Simulation summary

Within GW (G₀W₀@PBEsol), SnSSe (C2/m) (+2% uniaxial strain along [010], other dimensions held) is found to have a computed E_gap of 1.11 eV. Measurements on SnSSe (alloy, P-3m1) find a band gap of 1.59 eV (nanostructure, diffuse reflectance).
A sheet of BiSbSTe2 was studied in DFT-PBE, where its computed E_gap equals 1.23 eV.
Within PBE0, Bi₂Te₃ (R3̄m) is found to have a computed E_gap of 1.06 eV. In the lab, it shows a band gap of 0.14 eV (298 K, indirect).
Al₈Te₄Se₃S (P3m1) (-1.2% (0001) biaxial strain) was studied in HSE06@PBE, where its computed E_gap equals 1.61 eV.